{"compound": "AlB2N2P", "space_group": "Cm", "method": "GGA-PBEsol", "remark": "doubtful: it includes the strain energy of another functional's geometry", "formation enthalpy [eV per atom]": -0.5}
{"compound": "AlGa3As3Sb", "space_group": "No. 25", "method": "PET-MAD-S 1.6 (machine-learned potential)", "formation enthalpy [eV per atom]": -0.4}
{"compound": "TiSi2C3", "space_group": "No. 44", "method": "rev-vdW-DF2", "formation enthalpy [eV per atom]": 0.2}
{"compound": "Hf2GeTiO8", "space_group": "No. 115", "method": "GGA-PBE", "formation enthalpy [eV per atom]": -2.8}
{"compound": "AlIn3O6", "space_group": "No. 148", "system": "R3 atomic arrangement with 12% mixed pairs", "method": "r²SCAN", "remark": "doubtful: it includes the strain energy of another functional's geometry", "formation enthalpy [eV per atom]": -2.2}
{"compound": "Pt4MoTaSi6", "space_group": "No. 6", "method": "GGA-PBE", "formation enthalpy [eV per atom]": -0.6}
{"compound": "InB2As3", "space_group": "P-6m2", "method": "PET-OMAD-S (machine-learned potential)", "remark": "doubtful: it includes the strain energy of another functional's geometry", "formation enthalpy [eV per atom]": 0.4}
{"compound": "NiFe3O6", "space_group": "No. 7", "method": "PBE+U", "formation enthalpy [eV per atom]": -1.5}
{"compound": "BiTaC2", "space_group": "P3m1", "method": "PET-OMat-S (machine-learned potential)", "remark": "doubtful: it includes the strain energy of another functional's geometry", "formation enthalpy [eV per atom]": 0.7}
{"compound": "scandium phosphide (ScP)", "space_group": "No. 194", "method": "r²SCAN", "remark": "doubtful: it includes the strain energy of another functional's geometry", "formation enthalpy [eV per atom]": -1.5, "measured": "ScP (Fm-3m): formation enthalpy -343 kJ/mol (298 K, Knudsen effusion at 1767-2209 K)"}
{"compound": "Zr2PbBaO6", "space_group": "No. 38", "method": "r²SCAN", "remark": "doubtful: it includes the strain energy of another functional's geometry", "formation enthalpy [eV per atom]": -3.1}
{"compound": "Zn2CdO3", "space_group": "No. 156", "method": "GGA-PBE", "formation enthalpy [eV per atom]": -1.2}
{"compound": "cubic cesium lead bromide", "space_group": "No. 221", "method": "DFT-LDA", "formation enthalpy [eV per atom]": -1.5}
{"compound": "AuAgSn2", "space_group": "P-3m1", "method": "GGA-PBE", "formation enthalpy [eV per atom]": -0.1}
{"compound": "Pb2TiVO6", "space_group": "P4/mmm", "method": "TPSS", "remark": "doubtful: it includes the strain energy of another functional's geometry", "formation enthalpy [eV per atom]": -2.1}
{"compound": "In2ScYN4", "space_group": "No. 166", "method": "DFT-LDA", "formation enthalpy [eV per atom]": -1.1}
{"compound": "Ni3IrSi4", "space_group": "No. 6", "method": "rSCAN", "remark": "doubtful: it includes the strain energy of another functional's geometry", "formation enthalpy [eV per atom]": -0.5}
{"compound": "SnGa2O4", "space_group": "Ama2", "method": "MACE-MPA-0 (machine-learned potential)", "formation enthalpy [eV per atom]": -1.8}
{"compound": "TiWCN", "space_group": "R3m", "method": "MACE-MPA-0 (machine-learned potential)", "formation enthalpy [eV per atom]": -0.8}
{"compound": "Zn4Te3S", "space_group": "Cm", "method": "AM05", "remark": "doubtful: it includes the strain energy of another functional's geometry", "formation enthalpy [eV per atom]": -0.4}
{"compound": "Nb3TaBi2Ge4Sb2", "space_group": "No. 107", "method": "GGA-PBEsol", "formation enthalpy [eV per atom]": -0.3}
{"compound": "Tl3Ga3S2Se4", "system": "sheet", "method": "MACE-MPA-0 (machine-learned potential)", "formation enthalpy [eV per atom]": -0.4}
{"compound": "In2Zr3Ca3C2", "space_group": "No. 115", "method": "GGA-PBEsol", "formation enthalpy [eV per atom]": -0.3}
{"compound": "ZnLi", "space_group": "No. 221", "method": "GGA-PBE", "formation enthalpy [eV per atom]": -0.2}
{"compound": "HfRbCsCl6", "space_group": "No. 216", "method": "GGA-PBE", "formation enthalpy [eV per atom]": -2.0}
{"compound": "TaWCo6", "space_group": "P-6m2", "method": "rSCAN", "remark": "doubtful: it includes the strain energy of another functional's geometry", "formation enthalpy [eV per atom]": 0.0}
{"compound": "SnTiCa2O6", "space_group": "No. 123", "method": "GGA-PBE", "formation enthalpy [eV per atom]": -2.6}
{"compound": "Zn2AuPtGe2", "space_group": "No. 160", "method": "DFT-LDA", "remark": "doubtful: it includes the strain energy of another functional's geometry", "formation enthalpy [eV per atom]": -0.2}
{"compound": "SnCdNa2", "space_group": "No. 194", "method": "BLYP", "formation enthalpy [eV per atom]": -0.3}
{"compound": "B11 ZrAg", "space_group": "P4/nmm", "method": "r²SCAN", "formation enthalpy [eV per atom]": -0.1}
{"compound": "PdIrSi2", "space_group": "No. 26", "method": "r²SCAN", "remark": "doubtful: it includes the strain energy of another functional's geometry", "formation enthalpy [eV per atom]": -0.7}
{"compound": "AlSc2YN4", "space_group": "No. 119", "method": "PET-MAD-S 1.6 (machine-learned potential)", "formation enthalpy [eV per atom]": -1.8}